First-principles data

Within PBEsol, the (110) surface of Ti2AgCu (P4mm) (8.9 Å film) is found to have a surface energy of 1.9 J/m².
Within SevenNet-l3i5 (machine-learned potential), P incorporated on the Te sublattice (P_Te) in a sheet of WTe2 (sublattice concentration 1/24) is found to have an energy of substitution of -0.5 eV.
Within PBEsol, Sr5Ca3 (I4/mmm, no. 139) is found to have an average DOS within approximately ±0.4 eV of the Fermi level of 1.258 states/eV per atom.
Within PBEsol, the (100) surface of CsMnP (P4/nmm, no. 129) (7.6-Å-thick slab) is found to have a work function φ of 2.5 eV.
Within LDA, a freestanding sheet of WMoTe4 (Pmmn, no. 59) (layer count 1) is found to have a VBM depth below vacuum of 5.1 eV.
HfSnSiGeO8 (Cm, no. 8) was studied in MACE-MPA-0 (machine-learned potential), where its mean atomic volume equals 12 Å³ per atom.
Within PBEsol, YZnSiN3 (Cc, no. 9) is found to have a formation enthalpy of -1.2 eV per atom.
Cd incorporated on the In sublattice (Cd_In) in ScInGa2O6 (R3, no. 146) (sublattice concentration 1/4) was studied in PBE, where its cell spin magnetic moment equals 1 μB and its largest local magnetic moment (spin contribution) equals 0.096 μB.
The (100) surface of InAl4P3As2 (Imm2, no. 44) (4.0-Å-thick slab) was studied in PBEsol, where its average distance from each atom to its closest neighbor equals 2.342 Å, its z_max − z_min of the slab's atomic positions equals 2.611 Å and its shortest interatomic distance equals 2.289 Å.
Within rVV10, a freestanding sheet of Cd2AsPSe6 (R3, no. 146) (layer count 1) (remark: doubtful) is found to have a VBM depth below vacuum of 5.9 eV.
A neutral Mo vacancy in Mo3C2P (R32) (24-atom cell, from the pure elements) was studied in MACE-MPA-0 (machine-learned potential), where its E_f equals 2.7 eV.
Within PW91, InGaN2 (R3m, no. 160) (remark: doubtful: it includes the strain energy of another functional's geometry) is found to have a formation enthalpy of -0.3 eV per atom.
Experimentally, LaNbO4 (monoclinic fergusonite, C2/c) has a band gap of 4.35 eV (powder, UV-vis diffuse reflectance). Within PBEsol, LaNbO4 (I41/a, no. 88) is found to have a calculated direct band gap of 4.253 eV.
The (010) surface of CuBiTeSe (Pmc21, no. 26) (4.4-Å-thick slab) was studied in PBE+D3, where its VBM depth below vacuum equals 4.6 eV.
Within PBEsol, the (010) surface of IrRhPd2 (C2/m, no. 12) (4.1-Å-thick slab) is found to have an average DOS within approximately ±0.2 eV of the Fermi level of 1.847 states/eV per atom.
Within PBE, the (110) surface of zinc-blende InP (F-43m) (4.2 Å film) is found to have an average distance from each atom to its closest neighbor of 2.510 Å, a z_max − z_min of the slab's atomic positions of 2.572 Å and a shortest interatomic distance of 2.510 Å.
Within r2SCAN, Ca3S2Se (P-6m2) is found to have a reciprocal of the direction-averaged inverse hole effective mass of 0.740 m₀.
Within GFN1-xTB (tight binding), N incorporated on the S sublattice (N_S) (site 4 of 4) in NbMo3S8 (Imm2, no. 44) (x_N = 6.25%) (remark: doubtful: the average over energy may be far from the value at the Fermi level itself, and can even change the other way) is found to have an average DOS within approximately ±0.4 eV of the Fermi level of 0.314 states/eV per atom.
Within PBE, the (100) surface of WMoN2 (Pnnm, no. 58) (7.4-Å-thick slab) is found to have a surface energy of 1.9 J/m².
ZrNbMo2S8 (P3m1, no. 156) was studied in PBE+D3(BJ), where its average DOS within approximately ±0.4 eV of the Fermi level equals 0.282 states/eV per atom.
MgMnS3 (R-3, no. 148) was studied in PBEsol, where its unit cell dimension a equals 6.058 Å and its c equals 16.57 Å.
Within PBEsol, the (100) surface of HfCoNiSi2 (I-4m2, no. 119) (3.7-Å-thick slab) is found to have a work function φ of 4.5 eV.
Pb2Si2Ge3C (Fmm2, no. 42) was studied in PBEsol, where its formation enthalpy equals 0.4 eV per atom.
Within WC, a neutral vacancy on the Bi sublattice (V_Bi) (site 2 of 2) in PbBi2ZrO6 (R3, no. 146) (30-atom host supercell) (remark: doubtful) is found to have a cell spin magnetic moment of 0.001 μB and a largest local magnetic moment (spin contribution) of 0.000 μB.